MnAu2ScO4 (space group P-3m1) by r²SCAN => magnetic moment per atom 0.5 Bohr magnetons per atom
Cr2Ca2O5 (space group Pbam), biaxially strained by -2% in the (001) plane by PBEsol (remark: not the ground state) => magnetic moment per atom 0.7 Bohr magnetons per atom
MnI2 (manganese(II) iodide), two-dimensional crystal, keeping the CrI2 lattice by PBE => magnetic moment per atom 1.7 Bohr magnetons per atom
cubic iron(III) fluoride (space group Pm-3m), (001)-plane biaxial strain: +1.6%, cell clamped out of plane by PBE+U => magnetic moment per atom 1.2 Bohr magnetons per atom
Al5Ni3CoRu (space group Amm2), uniaxial [010] strain of +3% by r²SCAN+rVV10 => magnetic moment per atom 0.1 Bohr magnetons per atom
Fe4NbSc (space group P-6m2) by revPBE => magnetic moment per atom 1.0 Bohr magnetons per atom; vs measured: Sc0.5Nb0.5Fe2 (alloy, P63/mmc): saturation moment per atom = 0.1433 μB (4 K, magnetometry)
CrSi (chromium monosilicide) (space group P6_3/mmc), AFM stacking of FM (0001) layers by PBEsol => magnetic moment per atom 0.0 Bohr magnetons per atom
MoMnBa2O6 (space group Fm-3m), biaxially strained by +1.5% in the (001) plane by HSE06 => magnetic moment per atom 0.5 Bohr magnetons per atom